| Crystal | Symmetry | Theory | Remark | Result | measured |
|---|---|---|---|---|---|
| rhombohedral Gd<sub>8</sub>K<sub>8</sub>O<sub>13</sub>N<sub>3</sub>H<sub>3</sub> | R-3m, no. 166 | hybrid DFT (HSE06) | - | computed least direct gap 3.86 eV; computed band gap with spin-orbit coupling 3.83 eV | - |
| Mg5Bi2Te2 | I-42d | hybrid DFT (HSE06) | - | computed least direct gap 1.59 eV; computed band gap with spin-orbit coupling 1.14 eV | - |
| tetragonal barium dicarbide | I4/mmm, no. 139 | hybrid DFT (HSE06) | - | computed least direct gap 3.47 eV | - |
| tetragonal MgLi<sub>2</sub>GeS<sub>4</sub> | I-4, no. 82 | hybrid DFT (HSE06) | - | computed least direct gap 4.17 eV | - |
| trigonal W<sub>3</sub>TeS<sub>5</sub> | P321, no. 150 | r2SCAN+rVV10 | - | computed least direct gap 0.90 eV | - |
| AgAl2AsS2 | Cmc21 | hybrid DFT (HSE06) | - | computed least direct gap 2.43 eV | - |
| orthorhombic TiNa<sub>2</sub>O<sub>3</sub> | Cmc2<sub>1</sub>, no. 36 | DFT (PBEsol) | - | computed least direct gap 4.26 eV | - |
| tetragonal Ga<sub>2</sub>Os<sub>3</sub>Ge<sub>3</sub> | P-4n2, no. 118 | DFT (r2SCAN) | - | computed least direct gap 0.90 eV | - |
| Cu2MgTiO4 | P2/c | hybrid DFT (HSE06) | - | computed least direct gap 2.71 eV | - |
| tetragonal SnMgNa<sub>2</sub>Se<sub>4</sub> | P4/nbm, no. 125 | hybrid DFT (HSE06) | - | computed least direct gap 2.00 eV | - |
| NaGaTe2 | #140 | hybrid DFT (HSE06) | - | computed least direct gap 1.10 eV; computed band gap with spin-orbit coupling 0.83 eV; density 4.98 g/cm³; energy above competing phases 9 meV/atom | - |
| orthorhombic V<sub>3</sub>SrO<sub>9</sub> | C222<sub>1</sub>, no. 20 | hybrid DFT (HSE06) | - | computed least direct gap 1.57 eV | - |
| Be8B2Cl5F17 | Pm | hybrid DFT (HSE06) | - | computed least direct gap 6.41 eV | - |
| rhombohedral perovskite lanthanum aluminium oxide | - | hybrid DFT (HSE06) | - | computed least direct gap 5.52 eV; density 6.55 g/cm³; energy above competing phases -44 meV/atom | band gap 5.6 eV (perovskite), density 6.532 g/cm³ (perovskite, from unit-cell volume) |
| alpha-gadolinium disilicate | - | hybrid DFT (HSE06) | - | computed least direct gap 6.50 eV; computed band gap with spin-orbit coupling 6.25 eV | - |
| tetragonal Cr<sub>2</sub>TeO<sub>6</sub> | P4<sub>2</sub>/mnm, no. 136 | hybrid DFT (HSE06) | - | computed least direct gap 3.63 eV; density 5.85 g/cm³; energy above competing phases -129 meV/atom | - |
| monoclinic Mg<sub>2</sub>SeS<sub>3</sub> | P2<sub>1</sub>, no. 4 | hybrid DFT (HSE06) | - | computed least direct gap 3.38 eV; computed band gap with spin-orbit coupling 3.11 eV | - |
| orthorhombic InO(OH) (indium oxide hydroxide) | Pmn2<sub>1</sub>, no. 31 | hybrid DFT (HSE06) | - | computed least direct gap 3.56 eV; computed band gap with spin-orbit coupling 3.56 eV; density 6.12 g/cm³; energy above competing phases 7 meV/atom | optical gap 3.7 eV (at an unstated temperature, by diffuse reflectance, on a powder), density 6.25 g/cm³ (X-ray density) |
| tetragonal Al<sub>2</sub>GaInSb<sub>4</sub> | I-42m, no. 121 | hybrid DFT (HSE06) | - | computed least direct gap 1.29 eV | - |
| HfSnO4 | Cmmm | hybrid DFT (HSE06) | - | computed least direct gap 4.15 eV; computed band gap with spin-orbit coupling 4.16 eV; density 8.11 g/cm³; energy above competing phases 23 meV/atom | - |
| triclinic Sr<sub>4</sub>Ag<sub>6</sub>HgCdAs<sub>6</sub>O<sub>24</sub> | P-1, no. 2 | r2SCANh | - | computed least direct gap 2.36 eV; computed band gap with spin-orbit coupling 2.34 eV; density 5.80 g/cm³ | - |
| orthorhombic Be<sub>4</sub>W<sub>2</sub>H<sub>12</sub>C<sub>3</sub>O<sub>8</sub>F<sub>4</sub> | Cmc2<sub>1</sub>, no. 36 | hybrid DFT (HSE06) | - | computed least direct gap 6.45 eV; computed band gap with spin-orbit coupling 6.39 eV | - |
| tetragonal AlNdSrGeO<sub>6</sub> | P4<sub>2</sub>/m, no. 84 | hybrid DFT (HSE06) | 4f levels left out | computed least direct gap 5.40 eV; computed band gap with spin-orbit coupling 5.40 eV | - |
| tetragonal SnAg<sub>2</sub>Br<sub>4</sub> | I4/mmm, no. 139 | hybrid DFT (HSE06) | - | computed least direct gap 1.53 eV | - |
| monoclinic La<sub>5</sub>K<sub>7</sub>H<sub>2</sub>O<sub>10</sub> | C2/m, no. 12 | HSEsol | - | computed least direct gap 3.93 eV; computed band gap with spin-orbit coupling 3.92 eV; density 4.26 g/cm³; energy above competing phases 38 meV/atom | - |
| orthorhombic Ti<sub>2</sub>Ca<sub>3</sub>O<sub>7</sub> | Cmc2<sub>1</sub>, no. 36 | hybrid DFT (HSE06) | - | computed least direct gap 4.16 eV; density 3.83 g/cm³; energy above competing phases 25 meV/atom | band gap 3.94 eV (single crystal, 300 K, optical absorption), density 3.75 g/cm³ (annealed at 1200 C) |
| trigonal Mo<sub>6</sub>Li<sub>2</sub>Se<sub>3</sub>S<sub>3</sub> | P-3, no. 147 | hybrid DFT (HSE06) | - | computed least direct gap 0.48 eV | - |
| rhombohedral Nb<sub>3</sub>Mg<sub>2</sub>Tl<sub>3</sub>O<sub>14</sub> | R-3m, no. 166 | hybrid DFT (HSE06) | - | computed least direct gap 2.21 eV; computed band gap with spin-orbit coupling 1.94 eV | - |
| triclinic Hg<sub>36</sub>O<sub>38</sub> | P1, no. 1 | hybrid DFT (HSE06) | - | computed least direct gap 2.97 eV; computed band gap with spin-orbit coupling 2.92 eV; density 9.51 g/cm³; energy above competing phases 29 meV/atom | - |
| tetragonal Cd<sub>3</sub>SiO<sub>5</sub> (cadmium oxyorthosilicate) | P4/nmm, no. 129 | hybrid DFT (HSE06) | - | computed least direct gap 2.52 eV; computed band gap with spin-orbit coupling 2.51 eV | - |
| LuO(OH) | Amm2 | hybrid DFT (HSE06) | - | computed least direct gap 4.84 eV | - |
| trigonal ZnLaAsTe | P3m1, no. 156 | r2SCAN+rVV10 | - | computed least direct gap 1.01 eV | - |